Computed values

HfZrO(11-21) slab (P31m)
functional: r²SCAN
surface energy: 1.77 J m⁻²

zirconium diiodide (P6_3/mmc)
functional: HSE06 with spin-orbit coupling
difference between the direct and fundamental band gaps (HSE06+SOC): 0.82 eV
spin–orbit lowering of the HSE06 gap Eg: 0.04 eV

Pb2HfTiO6 (R3)
functional: HSE06
calculated Eg^dir: 3.92 eV
calculated band gap with SOC: 3.66 eV

K2NaTlZn6O8 (P2_1)
functional: r²SCAN
mass per unit volume: 5.21 g cm⁻³
energy relative to competing phases: 46 meV/atom

LaZn2Al2 (I4/mmm), NM calculation
functional: r²SCAN
volume per atom: 20.1 Å3/atom
experiment: LaZn2Al2 (I4/mmm): volume = 20.29 Å³/atom (diffraction)

Co3BO6 (Pnma)
functional: r²SCAN
mass per unit volume: 5.54 g cm⁻³
energy relative to competing phases: 23 meV/atom
crystal binding energy relative to isolated atoms: 5.35 eV/atom

rock-salt indium nitride (Fm-3m)
functional: r²SCAN
bulk modulus: 186 GPa
experiment: bulk modulus = 163 GPa (rock-salt, high-pressure phase, zero-pressure value, energy-dispersive XRD)

SrCuTeF (P4/nmm)
functional: HSE06
calculated band gap Eg: 2.52 eV

RbAu (Fm-3m), carriers: holes
functional: PBEsol, with HSE06's band energies
p-type Seebeck coefficient magnitude predicted by that model for 10¹⁸ carriers/cm³: 630 μV K⁻¹
valence-band DOS mass m*_DOS based on HSE06 band energies: 3.93 m₀

Ta5NbRe4(111) slab (P4/mmm)
functional: r²SCAN
electron work function: 4.50 eV

LaAcAl2O6 (P4/mmm)
functional: HSE06
calculated band gap Eg: 5.23 eV

CaAg2SiSe4 (I222)
functional: r²SCAN
mass per unit volume: 5.08 g cm⁻³
crystal binding energy relative to isolated atoms: 3.63 eV/atom